First-principles data

crystal	space group	system	expt.	functional	remark	result
GaAl2N2As	P3m1	-	-	revPBE	doubtful: it includes the strain energy of another functional's geometry	heat of formation -0.35 eV atom⁻¹
CuCl	P4/nmm	-	CuCl (P63mc): volume = 21.25 Å³/atom (diffraction)	PBE+D3(BJ)	-	mean atomic volume 18.2 Å3/atom
PdNiSi₂	P2₁/m	-	-	WC	-	average DOS within approximately ±0.2 eV of the Fermi level 0.352 states/eV per atom
ordered InP₀.₅As₀.₂₅Sb₀.₂₅	Cm	-	-	PET-OMAD-S (machine-learned potential)	-	VRH shear modulus G 24.94 GPa; Hill Young's modulus E_H 64.89 GPa; VRH Poisson's ratio 0.301; estimated Vickers hardness (empirical correlation) 3.765 GPa; polycrystalline longitudinal elastic wave velocity v_l 4.070 km/s; aggregate shear-wave velocity V_S 2.171 km/s
rutile-type VF₂	-	-	-	DFT-PBE	without LO-TO splitting	highest-frequency Γ mode without LO–TO splitting 455 cm^-1
InN	F4̄3m	(001)-plane biaxial strain: -2.4%	-	rSCAN	-	lowest zone-centre optic mode frequency (negative when imaginary) 460.4 cm^-1
ordered InSe₀.₅S₀.₅	-	isolated sheet	-	r²SCAN+D3(BJ)	-	heat of formation -0.66 eV atom⁻¹
BiTaN2Cl2	Cmmm	-	-	DFT-PBE	-	heat of formation -0.43 eV atom⁻¹
ordered In₀.₅Ga₀.₅P₀.₅Sb₀.₅	Pmm2	constrained to the InGaAsSb lattice	-	PET-OMAD-S (machine-learned potential)	-	compression modulus 42 GPa
lonsdaleite (C)	P63/mmc	-	volume = 5.56 Å³/atom (diffraction)	DFT (LDA)	-	mean atomic volume 5.6 Å3/atom
W₃NbSi₈	P2/m	-	-	RPBE	-	computed band gap 0.00 eV
ordered Ta₀.₅Nb₀.₅As₀.₅P₀.₅	Imm2	-3% uniaxial strain parallel to [100]	-	DFT-PBEsol	-	E_strain 11.56 meV/atom; uniaxial stress (tension positive) -7.620 GPa
MgAl₂SnO₆	P3̄m1	-3% biaxial strain in (0001), no Poisson relaxation	-	PBE+D3(BJ)	doubtful: the gap is so narrow that the bands may be inverted	direction-averaged hole mass m_h (harmonic mean) 0.995 mₑ
Fe₃PtNi₃	R3m	(0001)-plane biaxial strain: +1.2%	-	DFT (LDA)	-	average DOS within approximately ±0.2 eV of the Fermi level 1.039 states/eV per atom; spin polarization near the Fermi level -65.76 %; highest spin moment of any atom 2.748 μ_B
Mg₄As₂Se	P6̄m2	-	-	PBEsol+SOC	-	direction-averaged hole mass m_h (harmonic mean) 0.462 mₑ
V2NbMoO8	Cmmm	-1% biaxial strain in the (100) plane	-	DFT-PBE	-	magnetic moment 0.32 Bohr magnetons per atom
ordered IrGe₀.₂₅Si₀.₇₅	R3	-	-	DFT-PBEsol	-	heat of formation -0.53 eV atom⁻¹
PbSi3C2Ge2	Cmm2	-2% uniaxial strain along [001]	-	r²SCAN+rVV10	-	average DOS within approximately ±0.2 eV of the Fermi level 0.253 states/eV per atom
Fe₇Co₄Ni₃	P4/mmm	-	-	WC	-	magnetic moment 2.02 Bohr magnetons per atom
NiAl2	P-3m1	-	-	PET-MAD-S 1.6 (machine-learned potential)	without LO-TO splitting	highest-frequency Γ mode without LO–TO splitting 382 cm^-1
CuAlTi₂O₆	R3	(0001)-plane biaxial strain: +1.2%	-	HSEsol	-	computed minimum direct band gap 2.257 eV
HfNb3O8	Immm	at 3 GPa	-	DFT-PBE	-	average DOS within approximately ±0.4 eV of the Fermi level 0.543 states/eV per atom
Rb2NiZn3F10	P-1	-	-	DFT (r2SCAN)	-	magnetic moment 0.12 Bohr magnetons per atom
wurtzite ZnSe	P6₃mc	-	ZnSe (F-43m): longitudinal speed of sound = 4.27 km/s (298 K), transverse speed of sound = 2.46 km/s, Debye temperature = 271 K; ZnSe (zinc blende, F-43m): Poisson's ratio = 0.28	MACE-MPA-0+D3(BJ) (machine-learned potential)	-	elastic modulus C44 22.85 GPa; VRH Poisson's ratio 0.326; polycrystalline longitudinal elastic wave velocity v_l 4.405 km/s; aggregate shear-wave velocity V_S 2.236 km/s; Debye temperature from elastic wave velocities 262.7 K
Eu₆Zn₁₅Al₈Si	Fm3̄m	-	-	PBE+U	-	highest spin moment of any atom 6.710 μ_B
NiAl₅	C2/m	(001)-plane biaxial strain: +3%	-	rSCAN	-	average DOS within approximately ±0.2 eV of the Fermi level 0.380 states/eV per atom
ordered Ge₀.₇₅Si₀.₂₅O₂	C2/m	-	-	DFT-PBEsol	without LO-TO splitting	highest-frequency Γ mode without LO–TO splitting 844 cm^-1
CoNiGeSi	Pmm2	-3% biaxial strain in (100), no Poisson relaxation	-	DFT (r2SCAN)	doubtful: the average over energy may be far from the value at the Fermi level itself, and can even change the other way	average DOS within approximately ±0.2 eV of the Fermi level 0.483 states/eV per atom
MnZn₆	Cmmm	-	-	MS2	-	magnetic moment 0.43 Bohr magnetons per atom
ordered Ge₀.₅Si₀.₅O₂	C2	(001)-plane biaxial strain: -1.6%	-	HSE06@PBE	-	computed minimum direct band gap 6.498 eV
Mn₄NiZn₅	Cmmm	+3% biaxial strain in (001), no Poisson relaxation	-	DFT-PBEsol	-	computed band gap 0.00 eV
In₃Al₃N₅P	P3m1	-	-	HSEsol	-	computed band gap 0.00 eV